PbGeSTe (R3m) / GGA-PBEsol / volume per atom 26.0 Å3/atom
monoclinic HfZrSe4 (P21/m) / r²SCAN / volume per atom 23.4 Å3/atom
1T-rhodium ditelluride (P-3m1), -2.4% equibiaxial strain in (0001) / GGA-PBEsol / volume per atom 22.9 Å3/atom [experiment: unstrained RhTe2 (Pa-3): volume 22.27 Å³/atom (diffraction)]
tetragonal TaRhCo2 (P4/mmm) / GGA-PBE / volume per atom 13.0 Å3/atom
CuAu-ordered GaAlN2 (P-4m2), [001] axis strained uniaxially by -1.5% / PET-MAD-S 1.6+D3(BJ) (machine-learned potential) / volume per atom 10.8 Å3/atom
orthorhombic PbMnCO4 (Pnma) / PBE+U / volume per atom 14.5 Å3/atom
orthorhombic Zr2PtNi (Amm2) / PET-OMAD-S (machine-learned potential) / volume per atom 17.5 Å3/atom
orthorhombic Pb3CdTe4 (Imma), -1.6% equibiaxial strain in (100) / GGA-PBEsol / volume per atom 31.0 Å3/atom
orthorhombic Bi2Se3 (bismuth triselenide) (Pnma), -1.6% equibiaxial strain in (010) / PBE+D3(BJ) / volume per atom 26.9 Å3/atom [experiment: unstrained Bi2Se3 (Pnma): volume 28.11 Å³/atom (diffraction)]
Pb3ZrTi2O9 (P4mm), +2% biaxial strain in the (001) plane / GGA-PBEsol / volume per atom 13.3 Å3/atom
tetragonal CsAuI3 (I4/mmm), -2.4% equibiaxial strain in (100) / GGA-PBE / volume per atom 43.6 Å3/atom [experiment: unstrained CsAuI3 (I4/mmm): volume 41.49 Å³/atom (297 K, diffraction)]
orthorhombic tridymite (silicon dioxide) (C2221), -1.2% equibiaxial strain in (001) / PBE+D3(BJ) / volume per atom 13.0 Å3/atom [experiment: unstrained SiO2 (C2221): volume 15.08 Å³/atom (diffraction)]
monoclinic ScBAs2 (Cm), +3% equibiaxial strain in (001) / PET-MAD-S 1.6 (machine-learned potential) / volume per atom 18.3 Å3/atom
tetragonal Sr2ZrSnO6 (I4/m) / SevenNet-0 (machine-learned potential) / volume per atom 14.1 Å3/atom
elpasolite Rb2KBiF6 / PET-OMat-S (machine-learned potential) / volume per atom 22.4 Å3/atom [experiment: volume 20.56 Å³/atom (diffraction)]
rhombohedral BaInAlO4 (R3m) / GGA-PBEsol / volume per atom 14.1 Å3/atom